{"compound": "tetragonal Al3 Pd1 Pt2", "space_group": "#123", "method": "r2SCAN+rVV10", "D(E) averaged from about 0.2 eV below to about 0.2 eV above EF [states/eV per atom]": 0.291}
{"compound": "triclinic As1 B4 Ga1 P3 Sb1", "space_group": "#1", "method": "r2SCAN+rVV10+SOC", "enthalpy of formation [eV atom⁻¹]": -0.18}
{"compound": "V4MoC4", "space_group": "I4/m", "method": "DFT-PBEsol", "enthalpy of formation [eV atom⁻¹]": -0.54}
{"compound": "tetragonal Cu4 Sb1 Sn1", "space_group": "#123", "system": "constrained to the Ag4SnSb lattice", "method": "DFT-PBEsol", "calculated energy gap [eV]": 0.00}
{"compound": "trigonal Cl1 Ir1 Te1", "space_group": "#156", "method": "PET-MAD-S 1.6+D3(BJ) (machine-learned potential)", "C44 [GPa]": 14.35, "ν (Hill average)": 0.273}
{"compound": "rhombohedral Cd1 In2 O6 Zn2", "space_group": "#160", "system": "(11-20) plane strained biaxially by -3%", "method": "r2SCAN+D3(BJ)-ATM", "mean atomic volume [Å³ per atom]": 13.0}
{"compound": "trigonal Hf1 S6 Zr2", "space_group": "#162", "method": "HSE06+D3", "calculated energy gap [eV]": 1.84}
{"compound": "tetradymite Te2Bi2S", "method": "r2SCAN+D3(BJ)", "remark": "without LO-TO splitting", "ω_max(Γ) [cm-1]": 204}
{"compound": "Sr2ZrTiO6", "space_group": "C2/m", "system": "+0.8% biaxial strain in the (001) plane", "method": "r2SCAN+D3(BJ)-ATM", "calculated energy gap [eV]": 3.06}
{"compound": "tetragonal Fe2 N1 Sc1 W1", "space_group": "#123", "method": "DFT (r2SCAN)", "mass per unit volume [g/cc]": 9.056, "average nearest-neighbour interatomic distance [Å]": 2.172, "lattice parameter a [Å]": 3.999, "cell length c [Å]": 4.064, "average W-site bond length (2 nearest neighbors) [Å]": 2.032}
{"compound": "tetragonal Co1 Ti2", "space_group": "#139", "system": "at a pressure of 2 GPa", "method": "DFT-PBEsol", "mean atomic volume [Å³ per atom]": 13.6, "experiment": "Co1 Ti2 (Fd-3m) at ambient pressure: volume 12.70 Å³/atom (diffraction)"}
{"compound": "cubic Ba2 Cd1 Zn1", "space_group": "#225", "method": "DFT-PBEsol", "enthalpy of formation [eV atom⁻¹]": -0.19}
{"compound": "monoclinic Ga2 Mn1 O2 S2", "space_group": "#5", "method": "EV93", "remark": "not the ground state", "net magnetic moment μ [μ_B/atom]": 0.71}
{"compound": "Ta3Nb2", "space_group": "R-3m", "method": "HISS", "calculated energy gap [eV]": 0.00}
{"compound": "rhombohedral Au1 Ga2 La1", "space_group": "#166", "system": "(0001) in-plane biaxial strain of +3%, no out-of-plane cell relaxation", "method": "MS-PBEl", "D(E) averaged from about 0.2 eV below to about 0.2 eV above EF [states/eV per atom]": 0.442, "mean Fermi speed [10⁵ m/s]": 5.912, "E_strain [meV per atom]": 26.26, "direction-averaged in-plane stress σip (positive for tension) [GPa]": 6.012}
{"compound": "chalcopyrite CuInS2", "space_group": "I-42d", "method": "BEEF-vdW", "enthalpy of formation [eV atom⁻¹]": -0.54, "experiment": "formation enthalpy -221.7 kJ/mol"}